| Compound | Space group | Case | measured | Functional | Remark | Ionization energy [eV] |
|---|---|---|---|---|---|---|
| HfS₃ | #11 | 2D sheet, 2 layers | - | DFT (LDA) | - | 6.04 |
| InN | F-43m | (110) surface, 14.1 Å film | - | DFT (LDA) | - | 5.52 |
| hexagonal LaCl₃ | - | (0001) facet, 8.8 Å film | - | DFT-PBEsol | - | 7.20 |
| marcasite-type OsP2 | Pnnm | (010) surface, 8.8 Å film | - | DFT-PBE | - | 5.24 |
| KH | #225 | (110) facet, 15.9 Å film | - | DFT-PBEsol | - | 3.42 |
| orthorhombic GeSe | - | 2D sheet, 2 layers | GeSe (orthorhombic (GeS-type, Pnma)): ionisation energy = 5.47 eV (photoemission) | rev-vdW-DF2 | - | 4.71 |
| GeSiO₄ | #65 | (010) facet, 6.1 Å film | - | HSE06@PBE | - | 9.33 |
| Zn₅S₄Se | #44 | (100) facet, 3.8 Å film | - | DFT-PBEsol | - | 6.02 |
| YScO₃ | #11 | (010) facet, 7.5 Å film | - | DFT-HSE06 | - | 5.71 |
| monoclinic ZrO₂ | #14 | (001) facet, 5.2 Å film | - | DFT-PBEsol | - | 7.13 |
| baddeleyite TiO₂ | - | (100) facet, 14.1 Å film | TiO2 (anatase, I41/amd): ionisation energy = 7.3 eV (valence band maximum relative to vacuum) | DFT-PBE | - | 7.60 |
| 4H-GaSe | - | 2D sheet, 1 layer | GaSe (P-6m2): ionisation energy = 5.4 eV (ultraviolet photoemission in ultrahigh vacuum) | PBE0@PBE | - | 6.67 |
| CuInTe2 | P3m1 | (11-20) surface, 4.4 Å film | - | RPBE | - | 4.81 |
| SnSi₂Ge₃ | #44 | (010) facet, 18.0 Å film, hydrogen-capped | - | SCAN | - | 4.24 |
| AgP₂BiSe₆ | #148 | 2D sheet, 3 layers | - | r2SCAN+D3(BJ) | doubtful | 5.81 |
| CdO | #216 | (110) facet, 5.4 Å film | - | PBE+D3 | - | 5.49 |
| LuOF | #166 | (0001) facet, 12.4 Å film | - | DFT-r2SCAN | - | 6.76 |
| Rb₃Bi | #194 | (0001) facet, 11.6 Å film | - | DFT-PBE | - | 2.18 |
| ZnHgTe2 | R3m | (11-20) surface, 6.8 Å film | - | DFT-PBE | - | 5.12 |
| In₂GaP₂As | #156 | (112̄0) facet, 6.2 Å film | - | DFT-PBEsol | - | 5.17 |
| pyrite-type PtSb2 | Pa-3 | (001) surface, 12.9 Å film | - | DFT-r2SCAN | - | 4.75 |
| GaBP2 | P3m1 | (11-20) surface, 5.2 Å film | - | RPBE | - | 5.21 |
| In₃PSb₂ | #156 | (112̄0) facet, 6.7 Å film | - | DFT-PBEsol | - | 4.82 |
| MnCrAl2O4Cl4 | Fmm2 | sheet, 2 layers | - | r2SCAN+rVV10 | doubtful | 6.60 |
| BiSb₃Te₆ | - | point defect Vac_Te (q = 0) (site 1 of 6) in a sheet, 20-atom cell | - | DFT-PBE | doubtful | 4.72 |
| B1 MgSe | - | (001) facet, 8.2 Å film | - | DFT-PBE | - | 5.51 |
| Zr₂SSe₃ | #8 | 2D sheet, 1 layer | - | PBE0@PBE | - | 6.57 |
| WMoSe₃Te | #10 | 2D sheet, 1 layer | - | DFT (LDA) | doubtful | 5.04 |
| GeCrTe₃ | - | 2D sheet | - | HSEsol | - | 5.25 |
| InTe | P-6m2 | sheet, 1 layer | - | HSE06+D3(BJ) | - | 5.88 |
| AlCl3 | - | sheet | - | BLYP | - | 7.68 |
| BSb | #216 | (110) facet, 9.2 Å film | - | r2SCAN+D3(BJ) | - | 4.83 |